| compound | space group | functional | volume [Å³/atom] | experimental value |
|---|---|---|---|---|
| Ni₂MnCl₆ | P3̄m1, No. 164 | r2SCAN+U+rVV10 | 21 | - |
| YScSi2O4N2 | C2/c | r²SCAN | 11 | - |
| LaNd₂BiThO₄Te | P4mm, No. 99 | HSE06 | 22 | - |
| YRh(BO₃)₂ | R3̄, No. 148 | r²SCAN | 10 | - |
| ScNb₄C₄N | P4/nmm, No. 129 | r²SCAN | 11 | - |
| IrSbTe | P2₁3, No. 198 | r²SCAN | 22 | - |
| Ag4Sn3 | R-3m | PBEsol | 20 | - |
| AlHCl₂ | Immm, No. 71 | r2SCAN+rVV10 | 17 | - |
| CdAsP | I2₁2₁2₁, No. 24 | r²SCAN | 24 | - |
| Cs₆Pt₇Ge₇ | P6̄, No. 174 | vdW-DF3-opt2 | 31 | - |
| RaPo | P6₃/mmc, No. 194 | r²SCAN | 51 | - |
| Sc₂Mg₁₂N₃ | R3̄m, No. 166 | PBEsol | 19 | - |
| CaBe2O3 | P-62m | HSE06 | 11 | - |
| Cu₂HgTiTe₄ | P4̄2m, No. 111 | r²SCAN | 29 | - |
| Ti2TaRe3 | Cmmm | r²SCAN | 15 | - |
| C15 MgZn₂ | Fd3̄m, No. 227 | r²SCAN | 16 | MgZn2 (P63/mmc): volume 16.23 Å³/atom (diffraction) |
| CaPt₂Si₂ | I4/mmm, No. 139 | r²SCAN | 17 | - |
| GaCCl₆F | P1̄, No. 2 | r2SCAN+rVV10 | 25 | - |
| MgAl₁₀N₂O₁₉ | C2/m, No. 12 | r2SCAN+rVV10 | 10 | - |
| Pb₂Se₁₁ | P1, No. 1 | r2SCAN+rVV10 | 29 | - |
| MgMoO4 | P-1 | r²SCAN | 16 | MgMoO4 (C2/m): volume 13.23 Å³/atom (293 K, diffraction) |
| Tl2Pt3S4 | Fddd | r²SCAN | 23 | - |
| HfNb3C3N | P4mm | r²SCAN | 11 | - |
| CuP₃ | Im3̄, No. 204 | r²SCAN | 16 | - |